Calculated properties

compound; symmetry; case; method; remark; result; expt.
indium gallium sulfide (InGaS2); R3m, #160; -2% biaxial strain in the (0001) plane; PBE+D3(BJ); -; lowest optical phonon at the zone centre (negative if imaginary) 55.72 cm⁻¹; -
PdCo3GeSi3; R3, #146; -; PW91; doubtful: it includes the strain energy of another functional's geometry; formation energy -0.34 eV per atom; -
rock-salt AgCl; -; +3% uniaxial strain along [001]; LDA; -; volume 19.4 Å³ per atom; unstrained AgCl (Fm-3m): volume = 21.33 Å³/atom (diffraction)
tantalum niobium tungsten sulfide (TaNbW2S8); Pmm2, #25; -; LDA; -; formation energy -1.10 eV per atom; -
tungsten zirconium nitride (WZrN2); Pmma, #51; on the lattice of WMoN2; PBE; -; density of states within about 0.2 eV of the Fermi level 0.256 states/eV per atom; -
tantalum niobium germanide (Ta2NbGe3); P-3m1, #164; -; r2SCAN; -; formation energy 0.00 eV per atom; -
BaPbHfZrO6; Pmmm; -; MACE-MPA-0 (machine-learned potential); without LO-TO splitting; highest zone-center phonon 747 cm⁻¹; -
CuBaSeF; P4/nmm, #129; -; LDA; -; volume 18.9 Å³ per atom; -
Pd2TeSe; P-6m2, #187; at 3 GPa; PBEsol; -; volume 22.5 Å³ per atom; -
indium manganese iron oxide (In2MnFeO6); R3, #146; on the lattice of Bi2MnFeO6; PBE; -; "density of states within about 0.2 eV of the Fermi level 0.523 states/eV per atom; spin polarisation near the Fermi level -30.80 %; largest spin moment on one atom 3.625 μB"; -
calcium lead selenide (CaPbSe2); R-3m, #166; -; PBEsol; -; formation energy -1.27 eV per atom; -
chromium vanadium tantalum oxide (CrV4TaO12); Cmmm, #65; -; PET-OMat-S (machine-learned potential); -; lowest optical phonon at the zone centre (negative if imaginary) -25.13 cm⁻¹; -
cubic ReO3; Pm-3m, #221; -1% uniaxial strain along [001]; PBEsol; without LO-TO splitting; highest zone-center phonon 767 cm⁻¹; -
inverse perovskite AlTi3N; -; at 3 GPa; PET-MAD-S 1.6 (machine-learned potential); without LO-TO splitting; highest zone-center phonon 680 cm⁻¹; -
WSSe; P3m1, #156; +2.4% biaxial strain in the (0001) plane, other dimensions held; PBE+D3(BJ); -; "hole mass (harmonic mean over directions) 0.736 m_e; energy relative to the unstrained cell 16.64 meV/atom; mean in-plane stress, positive in tension 5.918 GPa"; -
hafnium titanium carbide (HfTiC2); R-3m, #166; -; PBE; -; formation energy -0.89 eV per atom; -